Simulation summary

YLiO2 (yttrium lithium oxide) (space group P63/mmc) | MACE-MPA-0 (machine-learned potential) | bulk modulus: 92 GPa
CaCoAs2 (space group P4/nmm), at 6 GPa | DFT (r2SCAN) | electronic density of states near the Fermi level (within about 0.2 eV): 0.673 states/eV per atom
AlInS2 (aluminum indium sulfide) (space group R3m) | PET-OMAD-S (machine-learned potential) | E_f: -0.80 eV per atom
intermetallic Sc4Pd5In (space group P4/mmm) | DFT (r2SCAN) | V/N: 17.8 Å^3/atom
CdZn5SSe5 (space group P3m1), -1.6% uniaxial strain parallel to [11-20] | MACE-MPA-0 (machine-learned potential) | V/N: 24.0 Å^3/atom
intermetallic TiCr5Al2 (space group P-4m2), fixed TiCr5Ga2 cell | DFT (r2SCAN) (remark: doubtful) | nearest-neighbor distance averaged over all atoms: 2.356 Å
Y4Rh2Co2BC (space group I4/mmm), -1.5% uniaxial strain parallel to [001] | SevenNet-l3i5 (machine-learned potential) | E_strain: 4.461 meV per atom | axial stress under uniaxial loading (tensile positive): -5.281 GPa
intermetallic MnCoFe2Ni2 (space group P2/m) | DFT (PBEsol) | magnetic moment per atom: 1.16 Bohr magnetons per atom
Rb2TeAt6 (space group I4/m) | DD-RSH-CAM | theoretical band-gap energy: 1.94 eV
FeCoAs (iron cobalt arsenide) (space group P-62m) | SevenNet-0 (machine-learned potential) (remark: without LO-TO splitting) | highest phonon wavenumber at q = 0 (without LO–TO splitting): 250 cm-1
In2Sb2Se3Te3 (space group Imm2) | PET-MAD-S 1.6 (machine-learned potential) (remark: without LO-TO splitting) | highest phonon wavenumber at q = 0 (without LO–TO splitting): 145 cm-1
intermetallic Cu2Sn3Pb (space group Pn-3m) | SCAN+rVV10 (remark: doubtful) | electronic density of states near the Fermi level (within about 0.4 eV): 0.514 states/eV per atom
intermetallic Mn13Co2 (space group C2/m), under 5 GPa pressure | DFT (PBEsol) (remark: doubtful) | electronic density of states near the Fermi level (within about 0.4 eV): 1.343 states/eV per atom | DOS spin polarization near EF: 8.25 % | largest on-site spin moment: 1.144 μB
CdHgSSe (space group Ima2) | DFT (r2SCAN) | configurational energy (Pmm2 ordering taken as zero): -0.510 meV per atom
intermetallic TiCrIr6 (space group P4/mmm) | DFT (PBEsol) (remark: without LO-TO splitting) | highest phonon wavenumber at q = 0 (without LO–TO splitting): 258 cm-1
Cs2PbF2Br2Cl2 (space group Fmmm) | DFT (PBEsol) | V/N: 31.0 Å^3/atom
Hf3TiO2 (space group C2/m) | DFT (r2SCAN) | V/N: 14.5 Å^3/atom
In2Si2P3Br3, sheet, on the lattice of Al2Si2P3Br3 | mTASK (remark: doubtful) | VBM depth below vacuum: 5.66 eV
C10H34N4Rb2O22P4 (space group P-1) | rVV10 | VRH shear modulus G: 7.60 GPa | polycrystalline Young's modulus (Hill): 20.45 GPa | Voigt-Reuss-Hill Poisson ratio ν_VRH: 0.346
intermetallic PuIn2 (space group Fd-3m) | PBEsol+SOC | magnetic moment per atom: 1.83 Bohr magnetons per atom
As2Te5 (space group C2/m), (100) biaxial strain, ε = +2% | r2SCAN+D3(BJ) | electronic density of states near the Fermi level (within about 0.2 eV): 0.116 states/eV per atom
ZrCoSi (space group Pnma), +2.4% biaxial strain in the (010) plane, other dimensions held | DFT (r2SCAN) | electronic density of states near the Fermi level (within about 0.4 eV): 0.674 states/eV per atom | E_strain: 20.44 meV per atom | avg. in-plane stress (+ = tension): 8.788 GPa
CrB-type VB (space group Cmcm) | r2SCAN+rVV10 | electronic density of states near the Fermi level (within about 0.2 eV): 0.288 states/eV per atom | average vF: 4.154 10⁵ m/s
cubic perovskite strontium ferrate(IV) | WC | magnetic moment per atom: 0.70 Bohr magnetons per atom; vs lab value: saturation moment per atom 0.7 μB (in a saturating field, 4 K, pulsed-field magnetization along [111])